cubic CaAu2In intermetallic [Fm-3m] | r2SCAN-L | volume: 21.8 Å³/atom
hexagonal BaCaOSe [P6_3mc] | DFT-LDA | volume: 25.8 Å³/atom
rhombohedral barium nickel silicide BaNiSi2 [R3m] | SevenNet-0 (machine-learned potential) | volume: 21.2 Å³/atom
rhombohedral ordered Mg0.5Hg0.5S [R3m], at 3 GPa | WC | volume: 23.0 Å³/atom
cubic MgTiCuZn intermetallic [F-43m], at 20 GPa | OFR2 | volume: 12.9 Å³/atom
beta-Sn [I4_1/amd] | r2SCAN-L | volume: 28.1 Å³/atom; vs expt.: volume = 27.06 Å³/atom (298 K, diffraction)
tetragonal Rb2TeBr4I2 [I4/m] | PET-OMat-S (machine-learned potential) | volume: 42.1 Å³/atom
KAg2VO4 [I-42m], at 2.5 GPa | MS0 | volume: 14.9 Å³/atom
tetragonal KBSiS4 [I-4] | SevenNet-l3i5 (machine-learned potential) | volume: 22.5 Å³/atom
tetragonal VMo5Al2 intermetallic [P-4m2] | SevenNet-0 (machine-learned potential) | volume: 15.2 Å³/atom
trigonal CMo2 [P-3m1], +0.75% biaxial strain in the (10-10) plane | GGA-PBEsol | volume: 12.4 Å³/atom
NbRhSb [F-43m] | AM05 (remark: doubtful) | volume: 19.3 Å³/atom
rhombohedral zinc lead fluoride ZnPbF6 [R-3], +2% uniaxial strain along [1-100] | r2SCAN meta-GGA | volume: 14.0 Å³/atom; vs expt.: unstrained ZnPbF6 (R-3): volume = 13.86 Å³/atom (diffraction)
tetragonal TaPd2Al intermetallic [P4/mmm] | r2SCAN meta-GGA | volume: 15.1 Å³/atom
tetragonal nickel aluminum silicide NiAl4Si [P4/mmm] | DFT-LDA | volume: 15.9 Å³/atom
tetragonal strontium copper zinc oxide Sr2CuZnO4 [P4/mmm], -1% biaxial strain in the (001) plane | CHGNet 0.3.0 (machine-learned potential) | volume: 15.8 Å³/atom
Cd3HgS2Te2 [R3m] | Stillinger-Weber (force field) | volume: 29.1 Å³/atom
NaTlFe2Te4 [C2] | r2SCAN meta-GGA (remark: doubtful: it relaxed to a cell whose proportions differ from the given one's by over 8%) | volume: 31.9 Å³/atom
tetragonal calcium gallium nitride CaGaN [P4/nmm] | GGA-PBEsol | volume: 15.5 Å³/atom; vs expt.: volume = 16.05 Å³/atom (diffraction)
monoclinic Mo2WRu3Ni6 intermetallic [C2/m], -3.6% biaxial strain in the (001) plane | r2SCAN+SOC | volume: 11.9 Å³/atom
orthorhombic magnesium strontium oxide Mg3SrO4 [Cmmm] | r2SCAN meta-GGA | volume: 11.3 Å³/atom
RuNiAl2 [Cmmm] | DFT-LDA | volume: 12.2 Å³/atom
TaV3C4 [Pm-3m] | GFN1-xTB (tight binding) | volume: 8.1 Å³/atom
cubic spinel Ge2SiN4, +2% biaxial strain in the (111) plane | GGA-PBEsol | volume: 9.7 Å³/atom
rhombohedral Ge9C [R3m], -0.8% uniaxial strain along [0001] | r2SCAN+rVV10 | volume: 20.4 Å³/atom
monoclinic SrIrCd2 intermetallic [Cm] | BEEF-vdW | volume: 26.7 Å³/atom
orthorhombic Cd3ZnSe2Te2 [Amm2] | GGA-PBEsol | volume: 29.5 Å³/atom
tetragonal Ti2Pt2NiCuAl2 [P-4m2], -3% uniaxial strain along [001] | GGA-PBEsol | volume: 13.9 Å³/atom
monoclinic La2Rh2Ag intermetallic [P2/m], -1.2% biaxial strain in the (001) plane | PET-MAD-S 1.6 (machine-learned potential) | volume: 22.9 Å³/atom
SnTe2 [I4/mmm] | r2SCAN+rVV10 | volume: 31.6 Å³/atom
orthorhombic lithium palladium oxide Li2Pd3O4 [Immm] | HISS | volume: 11.0 Å³/atom
tetragonal Sc4IrZn3 intermetallic [P4/mmm] | PET-OMat-S (machine-learned potential) | volume: 18.2 Å³/atom